| crystal | space group | method | mean atomic volume [A^3/atom] | observed |
|---|---|---|---|---|
| trigonal As1 Ga1 In2 Sb2 | P3m1, trigonal | DFT-PBEsol | 31 | - |
| Hg2SSe | P3m1 | PET-OMAD-S (machine-learned potential) | 27 | - |
| cubic ordered Na1.5Li0.5O | Pn-3m, cubic | DFT (LDA) | 12 | - |
| wolframite-type scandium tantalate | - | MACE-MPA-0 (machine-learned potential) | 12 | - |
| tetragonal As1 Ga2 N1 | P-4m2, tetragonal | DFT-PBE | 17 | - |
| tetragonal Bi1 Na1 S1 Se1 | I4_1md, tetragonal | DFT (LDA) | 24 | - |
| rhombohedral Na3 S1 Sb1 Se3 | R3m, rhombohedral | DFT (r2SCAN) | 26 | - |
| diamond cubic Si | Fd-3m | DFT (LDA) | 20 | volume = 20.02 Å³/atom (300 K, diffraction) |
| monoclinic nickel monoaluminide | C2/m, monoclinic | DFT-PBEsol | 12 | NiAl (Pm-3m): volume = 11.96 Å³/atom (diffraction) |
| orthorhombic B2 Fe1 Mn1 | Pmn2_1, orthorhombic | MACE-MPA-0 (machine-learned potential) | 8 | - |
| rhombohedral Co2 Ni1 Pd1 | R-3m, rhombohedral | DFT-PBEsol | 12 | - |
| La2Ni4Si3Ge | Amm2 | PET-OMat-S (machine-learned potential) | 17 | - |